Simulation summary

r2SCAN+rVV10 run on Be4TeSe3 (P3m1, trigonal) finished: B_0 = 74 GPa
GGA-PBEsol run on NaTa2In (P4/nmm, tetragonal) finished: theoretical density = 9.47 g cm⁻³, decomposition energy (negative if stable) = 145 meV per atom, DOS at the Fermi level = 0.64 per eV per atom
HSE run on Ra2InTaO6 (Fm-3m, cubic) finished: calculated minimum direct band gap = 5.67 eV
r²SCAN run on Sc2VRe3 (R-3m, rhombohedral), (01-12) surface plane finished: work function = 3.87 eV
r²SCAN run on K3BiO3 (I-43m, cubic) finished: theoretical density = 4.07 g cm⁻³, E_coh per atom = 3.43 eV per atom
r²SCAN run on cubic SrVO3 (Pm-3m, cubic) finished: average volume per atom = 11.3 Å3/atom [measured: volume = 11.32 Å³/atom (diffraction)]
r²SCAN run on LuNb3O6 (R-3, rhombohedral) finished: net magnetization = 0.00 μB/atom
r2SCAN+rVV10 run on CaC2-type BaO2, (001) surface plane finished: ionization energy = 4.64 eV
r2SCAN+U run on Magnéli phase Ti9O17 finished: E_form = -3.27 eV per atom
r2SCAN, without spin-orbit coupling, over all directions run on Ca7Ag16CdTe16 (P2/m, monoclinic) finished: effective mass of electrons = 0.42 m0
r²SCAN run on Na2Ru2O7 (Ima2, orthorhombic), (010) surface plane finished: surface formation energy = 0.29 J/m^2
r²SCAN run on Ca4Ga7AlO16 (Pm, monoclinic) finished: average volume per atom = 10.2 Å3/atom
r2SCAN+rVV10 run on CsPt2In3 (P-3m1, trigonal) finished: net magnetization = 0.00 μB/atom
r²SCAN run on Th4RhSn4 (P-43m, cubic) finished: theoretical density = 8.98 g cm⁻³, decomposition energy (negative if stable) = 113 meV per atom, E_coh per atom = 5.34 eV per atom, DOS at the Fermi level = 0.75 per eV per atom
HSE run on RaSn2O5 (C2/c, monoclinic) finished: average volume per atom = 17.1 Å3/atom
r²SCAN run on V4SiSb2 (I4/mcm, tetragonal), (110) surface plane finished: surface formation energy = 1.15 J/m^2
r²SCAN run on LiSbTeO6 (P-31c, trigonal) finished: B_0 = 73 GPa
r²SCAN run on Ba2ZnWO6 (Fm-3m, cubic), (110) surface plane finished: surface formation energy = 0.96 J/m^2
r²SCAN run on Ti3Cu4Sn4 (I-42m, tetragonal), (112) surface plane (remark: may be polar) finished: surface formation energy = 1.38 J/m^2
HSE run on spinel ZnGa2O4 finished: average volume per atom = 10.3 Å3/atom
r²SCAN run on Zr2BS (P63/mmc) finished: theoretical density = 5.65 g cm⁻³, decomposition energy (negative if stable) = -49 meV per atom, E_coh per atom = 6.51 eV per atom, DOS at the Fermi level = 0.40 per eV per atom
HSE run on CsCdZn3Ga3Al2Te3Se9 (P1, triclinic) finished: calculated minimum direct band gap = 2.58 eV, calculated SOC-corrected band gap = 2.44 eV
r2SCAN+rVV10 run on Cd2(NH3)F4 (R-3m, rhombohedral) finished: theoretical density = 4.84 g cm⁻³, decomposition energy (negative if stable) = 65 meV per atom, E_coh per atom = 3.42 eV per atom
GGA-PBEsol run on VRe3C2 (P63/mmc, hexagonal) finished: average volume per atom = 11.2 Å3/atom
r2SCAN+rVV10 run on InAlSi2Se4S2 (I4/mcm) finished: E_form = -0.68 eV per atom
r²SCAN run on PbCe2ThGe4O16 (P1) finished: theoretical density = 6.96 g cm⁻³, decomposition energy (negative if stable) = 113 meV per atom, E_coh per atom = 5.61 eV per atom
rev-vdW-DF2 run on Ga2OSe2 (R-3m, rhombohedral) finished: theoretical density = 4.56 g cm⁻³, decomposition energy (negative if stable) = 116 meV per atom
GGA-PBEsol run on Hf3NbC4 (P63/mmc, hexagonal) finished: B_0 = 266 GPa
r²SCAN run on YBiSc2(BO3)4 (P1, triclinic) finished: theoretical density = 4.51 g cm⁻³, E_coh per atom = 6.62 eV per atom
r2SCAN+rVV10 run on Ba38LaMoBi16O16 (I4/mmm) finished: B_0 = 40 GPa
r²SCAN run on CsPt5SbTe2 (Cmmm, orthorhombic) finished: E_form = -0.39 eV per atom
r²SCAN run on Hf3Ge (P42/n, tetragonal), (310) surface plane finished: work function = 3.57 eV